Computed values

formula	symmetry	system	measured	theory	remark	result
ZnPt2Si2	C2/m	-	-	MACE-MPA-0 (machine-learned potential)	without LO-TO splitting	highest-frequency Γ mode without LO–TO splitting 389 1/cm
Lu2Ti2O7	C2/m	+3% uniaxial strain along [001]	-	PET-OMat-S (machine-learned potential)	-	volume per atom 15 Å^3/atom
gamma-TeO2	P212121	-	volume 15.23 Å³/atom (diffraction)	N12	-	volume per atom 16 Å^3/atom
SrMgSe$_2$	No. 166	-	-	PBEsol0	-	calculated band gap 3.7 eV
Cs2PoBrCl5	I4mm	-	-	r²SCAN	-	static dielectric constant κ 7
In$_4$PAs$_2$Sb	No. 121	-	-	GGA-PBEsol	-	E$_f$ -0.2 eV atom⁻¹
Al$_2$AsSb	No. 25	-	-	r²SCAN	-	CBM effective mass 0.27 m₀
ZrAlSe	P4/nmm	-	-	GGA-PBEsol	-	average DOS within approximately ±0.2 eV of the Fermi level 0.493 states/eV per atom; C$_{11}$ 129.9 GPa; C$_{12}$ 144.5 GPa; C$_{13}$ 66.27 GPa; C$_{33}$ 160.9 GPa; C$_{44}$ 59.07 GPa
AgSbAs$_2$	No. 122	-	-	r²SCAN	without LO-TO splitting	highest-frequency Γ mode without LO–TO splitting 208 1/cm
Nb4Rh	R-3m	-	-	vdW-DF-C09	doubtful: it includes the strain energy of another functional's geometry	E$_f$ -0.2 eV atom⁻¹
CsKBe$_2$Br$_6$	No. 8	(100)-plane biaxial strain: +0.75%	-	mBEEF	-	E$_{strained}$ − E$_{unstrained}$ 0.255 meV atom⁻¹; average of the two in-plane principal stresses (tension taken as positive) 0.244 GPa
MgZrNi2	P4/mmm	-	-	r²SCAN	without LO-TO splitting	highest-frequency Γ mode without LO–TO splitting 294 1/cm
La$_2$Pd$_2$PAsO$_2$	No. 99	-	-	r²SCAN	without LO-TO splitting	highest-frequency Γ mode without LO–TO splitting 398 1/cm
Sr2CoZnO2Se2	P3m1	-	-	optB88-vdW+U	not the ground state	maximum local spin moment 2.540 μB
AgAu2PSe4	I222	at 1.5 GPa	-	HSE	-	crystallographic density D$_x$ 7.182 g/cm³; mean nearest-neighbour distance 2.345 Å; average nearest-neighbor distance at the 8-coordinate Ag site 3.084 Å
BeZnTe$_2$	No. 115	-0.75% [001] uniaxial strain	-	WC	-	volume per atom 25 Å^3/atom
tungsten hemiboride (W$_2$B)	No. 140	(110)-plane biaxial strain: +1.5%	-	GGA-PBEsol	-	average DOS within approximately ±0.2 eV of the Fermi level 0.569 states/eV per atom; E$_{strained}$ − E$_{unstrained}$ 10.19 meV atom⁻¹; average of the two in-plane principal stresses (tension taken as positive) 8.901 GPa
Zr2InN	P63/mmc	+1.5% biaxial strain in the (0001) plane	-	r²SCAN	-	lowest optical-branch frequency at the BZ center (negative for an imaginary mode) 66.22 1/cm
WTiC$_2$	No. 157	-	-	PET-OMat-S (machine-learned potential)	-	volume per atom 11 Å^3/atom
Si$_6$C$_3$SnGe$_2$	No. 42	-	-	r²SCAN	-	E$_f$ 0.4 eV atom⁻¹
Zn$_7$S$_2$Se$_2$Te$_3$	No. 12	-	-	HSE	-	calculated band gap 0.0 eV
Y$_2$SbTe	No. 166	-	-	GGA-PBEsol	-	E$_f$ -1.3 eV atom⁻¹
Cs2NaRhCl6	Fm-3m	-	-	r²SCAN	-	volume per atom 27 Å^3/atom
Ga$_7$N$_3$Sb$_2$As$_2$	No. 1	-	-	GGA-PBEsol	-	average DOS within approximately ±0.4 eV of the Fermi level 0.115 states/eV per atom; formation energy referenced to the R3 phases of Ga$_7$N$_3$As$_4$ and Ga$_7$N$_3$Sb$_4$ 17.07 meV atom⁻¹
V$_2$WMo	No. 225	at p = 6 GPa	-	HSEsol	-	calculated band gap 0.0 eV
ScAl$_4$As$_5$	No. 82	-	-	AM05	doubtful	orientationally averaged effective hole mass (harmonic average) 0.543 m₀
Sc$_2$Cu$_3$Zn	No. 164	using the Sc$_2$Ir$_3$Zn cell parameters	-	HISS+SOC	-	average DOS within approximately ±0.2 eV of the Fermi level 0.483 states/eV per atom
BaZnSi	P-6m2	-	-	PET-OMat-S (machine-learned potential)	-	bulk elastic modulus 42 GPa
CoPdNi4	Cmmm	+2.25% biaxial strain in the (001) plane, other dimensions held	-	PET-OMat-S (machine-learned potential)	-	E$_{strained}$ − E$_{unstrained}$ 13.77 meV atom⁻¹; average of the two in-plane principal stresses (tension taken as positive) 8.034 GPa
RbLi2H3	Immm	-	-	r²SCAN+D4	-	volume per atom 13 Å^3/atom
CaGeF6	Fm-3m	at 4 GPa	-	r²SCAN	-	volume per atom 16 Å^3/atom
TiTaN	P4/mmm	-	-	GGA-PBEsol	-	basal-plane ρλ 12.63 10⁻¹⁶ Ω m²; out-of-plane (c-axis) ρλ product 14.47 10⁻¹⁶ Ω m²